Simulation summary

- YO2 [C2/m]: DFT-HSE06 calculated band gap 5.8 eV
- CaIrGaSi [R3m]: PET-OMAD-S (machine-learned potential) bulk modulus 86 GPa
- Mg<sub>2</sub>Cd<sub>3</sub>S<sub>2</sub>Te<sub>3</sub> [Imm2]: PBE0-1/3 calculated band gap 2.8 eV
- Hg<sub>3</sub>ZnS<sub>2</sub>Te<sub>2</sub> [Amm2]: DFT-PBEsol volume 28 Å³ per atom
- GaAl2As3 [I-4m2], +2% uniaxial strain along [001]: optPBE-vdW energy relative to the unstrained cell 2.130 meV/atom, uniaxial stress, positive in tension 1.493 GPa
- MgCd<sub>3</sub>SeS<sub>3</sub> [R3m]: DFT-r2SCAN electron effective mass 0.18 electron masses
- TiFeCoGa [F-43m]: vdW-DF3-opt2 volume 12 Å³ per atom
- SrMnCoP2 [I-4m2], on the lattice of SrMnIrP2: DFT (LDA) calculated band gap 0.0 eV
- Y2SnSe4 [C2/m]: r2SCAN+D3(BJ)-ATM (remark: doubtful: it includes the strain energy of another functional's geometry) formation energy -1.7 eV per atom
- AgAu<sub>3</sub>In<sub>8</sub> [Pm-3m]: PET-OMAD-S (machine-learned potential) formation energy -0.2 eV per atom
- Nb<sub>4</sub>C<sub>3</sub>N [P4/mmm]: DFT-PBEsol bulk modulus 323 GPa
- AgAlO<sub>2</sub> [I-42d]: DFT-PBEsol volume 12 Å³ per atom; vs measured: AgAlO2 (P63/mmc): volume 11.09 Å³/atom (diffraction)
- rutile GeO<sub>2</sub>, +2.25% shear strain between [001] and [110]: PET-OMat-S+D3(BJ) (machine-learned potential) lowest optical phonon at the zone centre (negative if imaginary) 111.0 cm⁻¹
- Ta2PtAl3 [P3m1]: SevenNet-0 (machine-learned potential) (remark: doubtful: it relaxed to a cell whose proportions differ from the given one's by over 8%) bulk modulus 141 GPa
- LiBa<sub>4</sub>B<sub>3</sub>N<sub>6</sub> [Im-3m]: DFT (LDA) calculated band gap 2.1 eV
- Lu<sub>3</sub>RhNi<sub>2</sub> [P4/mmm]: SevenNet-l3i5 (machine-learned potential) elastic constant C44 20.43 GPa, Poisson's ratio (Hill average) 0.381, longitudinal speed of sound in a polycrystal 3.479 km/s, transverse speed of sound in a polycrystal 1.527 km/s, elastic Debye temperature 194.4 K
- CsZnBiBr<sub>6</sub> [P312]: r2SCAN+D3(BJ) lowest optical phonon at the zone centre (negative if imaginary) 23.88 cm⁻¹, mean electronic relative permittivity 3.364, long-wavelength refractive index (mean over directions) 1.834, birefringence (extraordinary less ordinary index) -0.229
- Ga<sub>5</sub>AlAs<sub>6</sub> [C222]: r2SCAN0 volume 22 Å³ per atom
- MnFe<sub>2</sub>Pt<sub>3</sub> [P4/mmm]: DFT (LDA) (remark: not the ground state) magnetic moment 1.8 μB per atom
- BaMgAu2Zn [I-4m2]: DFT-PBEsol elastic constant C33 79.72 GPa, elastic constant C44 25.83 GPa, Drude plasma energy (mean over directions) 4.657 eV, Drude plasma energy (in the basal plane) 4.962 eV, Drude plasma energy (along c) 3.978 eV, resistivity times mean free path, ρλ (mean over directions) 16.64 10⁻¹⁶ Ω m²
- Zr<sub>6</sub>Cr<sub>3</sub>Ir<sub>2</sub>Pd [Cmmm]: SevenNet-0 (machine-learned potential) (remark: without LO-TO splitting) highest zone-center phonon 253 cm⁻¹
- Ba<sub>2</sub>Mn<sub>2</sub>FeCoP<sub>4</sub> [C222], at 6 GPa: r2SCAN+SOC volume 17 Å³ per atom
- Pb<sub>2</sub>SnS<sub>2</sub>Se [P3m1]: PET-OMat-S (machine-learned potential) shear modulus (Hill average) 20.16 GPa, Young's modulus (Hill average) 52.11 GPa, elastic constant C11 73.32 GPa, elastic constant C12 26.28 GPa, elastic constant C13 32.23 GPa, elastic constant C33 51.88 GPa
- Li<sub>2</sub>HfCl<sub>6</sub> [R-3], -3% uniaxial strain along [11-20]: optB88-vdW calculated smallest direct gap 4.167 eV
- Cu<sub>2</sub>NiO<sub>2</sub> [P-3m1]: DFT-HSE06 calculated band gap 0.0 eV
- ScTaO<sub>4</sub> [C2/m]: SevenNet-l3i5 (machine-learned potential) lowest optical phonon at the zone centre (negative if imaginary) 66.42 cm⁻¹
- LiOsCl<sub>6</sub> [P-1]: PET-OMat-S (machine-learned potential) volume 24 Å³ per atom
- RuB [I4<sub>1</sub>md]: PBEsol+DMFT largest lasting moment of a d shell in the paramagnet 0.076 μB, largest instantaneous moment of a d shell 1.513 μB, mass enhancement of the quasiparticles 1.153
- BaCuAl2 [R-3m]: r2SCAN-L calculated band gap 0.0 eV
- ScIn<sub>3</sub>GaN<sub>5</sub> [R3m]: DFT-HSE06 volume 14 Å³ per atom
- MnPd<sub>5</sub> [P-62m]: DFT-r2SCAN (remark: not the ground state) magnetic moment 0.9 μB per atom
- Heusler MnCo<sub>2</sub>Si [Fm-3m], +4.5% biaxial strain in the (110) plane, other dimensions held: MACE-MPA-0 (machine-learned potential) (remark: without LO-TO splitting) highest zone-center phonon 297 cm⁻¹